Simulation summary

When InGaO3 (P63/mmc) is measured, the volume is 11.42 Å³/atom (diffraction). PET-MAD-S 1.6+D3(BJ) (machine-learned potential) gives hexagonal InGaO3 (P6_3/mmc) a volume of 11.4 Å³ per atom.
PET-OMAD-S (machine-learned potential) predicts that Ni5Zn2Al3 (P4/mmm) has a volume of 11.6 Å³ per atom.
MACE-MPA-0 (machine-learned potential) predicts that Cs2InAlH6 (Fm-3m) has a volume of 17.6 Å³ per atom.
PET-OMAD-S (machine-learned potential) gives Ti2TaRu3 (P4/mmm) a volume of 14.6 Å³ per atom.
PBE+D3(BJ) predicts that CaLa4HgSe8 (I-4) has a volume of 26.0 Å³ per atom.
rigid-ion Morse (force field) predicts that Ba2ZrSnO6 (Fm-3m) has a volume of 14.4 Å³ per atom.
PBEsol gives Ni3AgZn4 (Cmmm) a volume of 12.4 Å³ per atom.
PBEsol predicts that TiW2MoSi8 (Cmmm) has a volume of 13.5 Å³ per atom.
As measured, unstrained Al4C3 (R-3m) has a volume of 11.42 Å³/atom (diffraction). WC gives rhombohedral tetraaluminium tricarbide (R-3m) (biaxially strained by +3% in the (0001) plane) a volume of 12.2 Å³ per atom.
PBE predicts that CdZnSn2Sb4 (Fmm2) has a volume of 34.3 Å³ per atom.
PBEsol gives Ge2SiC (P-4m2) (+1% biaxial strain in the (100) plane) a volume of 16.6 Å³ per atom.
MACE-MPA-0 (machine-learned potential) gives MgAl2ZrO6 (Pmma) (Pmma atomic arrangement with 67% mixed pairs) a volume of 9.8 Å³ per atom.
GFN1-xTB (tight binding) gives Ga2AlAs3 (Imm2) (biaxially strained by +1.5% in the (001) plane) a volume of 23.5 Å³ per atom.
PBEsol predicts that ordered Ge0.4Si0.6 (C2/m) (biaxially strained by -1% in the (001) plane) has a volume of 20.9 Å³ per atom.
Experimentally, NaNO3 (R-3c) at ambient pressure has a volume of 12.48 Å³/atom (293 K, diffraction). LDA gives soda niter (NaNO3) (at 3 GPa) a volume of 10.6 Å³ per atom.
Experimentally, NbMnGe (P-62m) has a volume of 14.94 Å³/atom (diffraction). MACE-MPA-0 (machine-learned potential) predicts that NbMnGe (P-62m) has a volume of 15.0 Å³ per atom.
When CuTe (Pmmn) is measured, the volume is 22.45 Å³/atom (diffraction). LDA predicts that CuTe (cupric telluride) (P6_3mc) has a volume of 24.1 Å³ per atom.
PBE+D3(BJ) gives TiCl2 (titanium(II) chloride) (P-3m1) (at 0.5 GPa) a volume of 18.7 Å³ per atom.
PET-OMAD-S (machine-learned potential) gives AuCuSn2 (C2/m) (-3% uniaxial strain along [001]) a volume of 20.2 Å³ per atom.
PET-OMat-S (machine-learned potential) gives BaFe2TiO6 (R3) (-1% uniaxial strain along [0001]) a volume of 12.3 Å³ per atom.
When HgTe (F-43m) is measured, the volume is 33.70 Å³/atom (diffraction). LDA gives cinnabar mercury(II) telluride a volume of 28.5 Å³ per atom.
GFN1-xTB (tight binding) gives Nb2S5 (I4/mmm) (at 7.5 GPa) a volume of 20.9 Å³ per atom.
PBE predicts that ordered KCl0.5Br0.5 (P4/mmm) has a volume of 30.6 Å³ per atom.
As measured, LiIO3 (P63) has a volume of 13.44 Å³/atom (diffraction). PBEsol gives LiIO3 (lithium iodate) (P6_3) a volume of 12.8 Å³ per atom.